Simulation summary

Q: What does PBEsol+SOC give for UCu2Si2 [I4/mmm]?
A: The calculated Eg is 0.00 eV.
When UCu2Si2 (I4/mmm) is measured, the band gap is 0 eV (a metal, no gap).

Task: estimate the HSE06 result for Mg5Y [Cmmm, no. 65].
Answer: calculated Eg 0.00 eV

Q: What does HISS give for Y4STe5 [C2/m] (on the lattice of Sc4STe5)?
A: The calculated Eg is 0.00 eV.

Q: What does rev-vdW-DF2 give for SnCd7Se4Te4 [Pm, no. 6] (at the lattice parameters of SnGe7Se4Te4)?
A: The calculated Eg is 0.00 eV.

Task: estimate the GW (G₀W₀@r²SCAN) result for NaAgTa2N4 [C2, no. 5] (ordered variant in I-4).
Answer: calculated Eg 2.74 eV

Task: estimate the DSH result for SrYF5 [P4/mmm, no. 123] (at the lattice parameters of SrLaF5).
Answer: calculated Eg 11.01 eV

Q: What does HSE06 give for Fe3B [I-42m, no. 121] (-3.6% (100) biaxial strain)?
A: The calculated Eg is 0.00 eV.

Q: What does r2SCAN give for PbGeSeO6 [P312] (+1.5% uniaxial strain along [0001], other dimensions held)?
A: The calculated Eg is 2.28 eV.